1. NbCo (Pnma), (001) surface, 5.0 Å film: DFT-LDA density of states within about 0.2 eV of the Fermi energy 0.958 states/eV per atom
2. monoclinic Ba4PdAu(001) (C2/c), 12.7 Å thick: r²SCAN+rVV10 density of states within about 0.2 eV of the Fermi energy 0.851 states/eV per atom
3. monoclinic Ga7P3Sb4 (Cm), gallium-site cadmium (Cd_Ga) (site 1 of 7), sublattice concentration 1/21: mBEEF theoretical HOMO-LUMO energy gap ΔEHL 0.000 eV
4. monoclinic Ga2TeS (P2/m): r²SCAN+D3(BJ) electron band mass 0.23 m_e
5. orthorhombic MgCdS2 (Pmc21), neutral cadmium-on-magnesium antisite defect (Cd_Mg), 32 atoms/cell: DFT (PBEsol) theoretical maximum gap around the Fermi energy 2.017 eV, theoretical HOMO-LUMO energy gap ΔEHL 2.017 eV
6. monoclinic Ge4Si (Cm), silicon-site phosphorus (P_Si) (site 2 of 2), sublattice concentration 1/6: PET-MAD-S 1.6+D3(BJ) (machine-learned potential) substitutional energy 0.42 eV
7. cubic Ba4SrSn3O12 (Im-3m): MS1 density of states within about 0.4 eV of the Fermi energy 0.780 states/eV per atom
8. BaGa2Si2 (Cmcm), (110) surface, 11.9 Å film: SevenNet-l3i5 (machine-learned potential) surface energy σ 0.59 J m-2
9. orthorhombic La3Ir(100) (Pnma), 3.7 Å thick: DFT (r2SCAN) surface energy σ 1.03 J m-2
10. monoclinic In3Al3P5Sb (Pm), indium-site ruthenium (Ru_In) (next to 4 P), sublattice concentration 1/6: DFT (PBEsol) (remark: doubtful) substitutional energy 1.59 eV
11. ZrNiZn3 (P21/m): r²SCAN+rVV10 density of states within about 0.2 eV of the Fermi energy 0.527 states/eV per atom
12. trigonal CoCu2Al3(11-20) (P3m1), 5.4 Å thick: vdW-DF-cx density of states within about 0.2 eV of the Fermi energy 0.688 states/eV per atom, spin polarization near EF -45.45 %, maximum spin magnetic moment on a single atom 1.222 μ_B
13. ScPdAuAg (I-4m2): r²SCAN+SOC density of states within about 0.4 eV of the Fermi energy 0.389 states/eV per atom
14. Li2NbO3 (C2/m), Mg substituting for Li (site 3 of 3), 1 in 12: r²SCAN+D3(BJ)-ATM net spin magnetization integrated over the cell 1 μ_B, maximum spin magnetic moment on a single atom 0.266 μ_B
15. tetragonal La4Y4Sc(100) (I4/mmm), 10.6 Å thick: vdW-DF3-opt1 (remark: doubtful: it includes the strain energy of another functional's geometry) surface energy σ 1.13 J m-2
16. monoclinic K2Sc2TeSeS2 (Cm): DFT (r2SCAN) transverse acoustic velocity vT in polycrystalline form 2.777 km s⁻¹, Debye characteristic temperature from elastic data 309.3 K
17. Hf2Au3 (I4/mmm): PET-OMat-S (machine-learned potential) average volume per atom 19.2 Å3/atom
18. Nb2WReSe8 (Pmm2), Sb substituting for Se (site 3 of 4), 1 in 16: MS-B86bl density of states within about 0.4 eV of the Fermi energy 0.452 states/eV per atom, net spin magnetization integrated over the cell 0.033 μ_B, maximum spin magnetic moment on a single atom 0.005 μ_B
19. tetragonal Ti4CoBi2(101) (I4/mcm), 10.9 Å thick: hybrid DFT (HSE06) theoretical band gap 0.00 eV
20. orthorhombic VCr5(010) (Cmmm), 6.0 Å thick: DFT-LDA density of states within about 0.2 eV of the Fermi energy 1.274 states/eV per atom
21. orthorhombic WSSe (Pmma), 2D form, 2L: HSE06+D3(BJ) theoretical smallest direct gap 2.027 eV, directionally averaged hole effective mass (harmonic mean) 0.984 m_e [experiment: WSSe (alloy, P63/mmc): optical gap 1.77 eV (1 layer, micro-photoluminescence peak)]
22. hexagonal Ni5Cu(11-20) (P-6m2), 3.7 Å thick: PET-OMat-S (machine-learned potential) surface energy σ 2.26 J m-2
23. monoclinic RbAuSeS2(001) (C2/c), 13.7 Å thick: DFT (r2SCAN) surface energy σ 0.12 J m-2
24. tetragonal TaVW4Mo2 (P-4m2), tantalum-site zirconium (Zr_Ta), sublattice concentration 1/4: AM05 (remark: doubtful: it includes the strain energy of another functional's geometry) substitutional energy 0.66 eV